DFT results

Within GFN1-xTB (tight binding), ordered InP0.25As0.5Sb0.25 (space group Pmm2) (+1.2% (001) biaxial strain) is found to have a volume of 29.2 Å³/atom.
ordered In0.5Ga0.5As0.5Sb0.5 (space group Pmm2) was studied in PET-OMat-S (machine-learned potential), where its volume equals 29.9 Å³/atom.
sphalerite zinc telluride (+1.6% (001) biaxial strain) was studied in PET-OMat-S (machine-learned potential), where its volume equals 29.9 Å³/atom. As measured, unstrained ZnTe (F-43m) has a volume of 28.08 Å³/atom (diffraction).
Within PBE+D3, ordered InSe0.5S0.5 (space group P-6m2) (+1.6% (0001) biaxial strain) is found to have a volume of 29.2 Å³/atom.
Within PBE+SOC, Mg2Pb (space group Fm-3m) is found to have a volume of 27.8 Å³/atom. Measurements on it find a volume of 26.62 Å³/atom (diffraction).
Within MACE-MPA-0 (machine-learned potential), In2GaP3 (space group I-4m2) is found to have a volume of 24.7 Å³/atom.
ordered Si2.5Ge0.5N4 (space group Pm) ([100] axis strained uniaxially by +1.5%) was studied in PBEsol, where its volume equals 10.8 Å³/atom.
Within PBE, tetragonal rutile tin(IV) oxide ([001] axis strained uniaxially by -1.5%) is found to have a volume of 12.5 Å³/atom. Measurements on unstrained SnO2 (P42/mnm) find a volume of 11.92 Å³/atom (diffraction).
Within r2SCAN, SnTiBa2O6 (space group Fm-3m) (at p = 3 GPa) is found to have a volume of 13.2 Å³/atom.
Within PBEsol, Pb3SeTe2 (space group P-3m1) is found to have a volume of 31.7 Å³/atom.
ordered Sn0.5Si0.5O2 (space group P-421m) (-0.75% (001) biaxial strain) was studied in rigid-ion Morse (force field), where its volume equals 10.0 Å³/atom.
Mo2NbSc (space group P2/m) was studied in r2SCAN, where its volume equals 17.3 Å³/atom.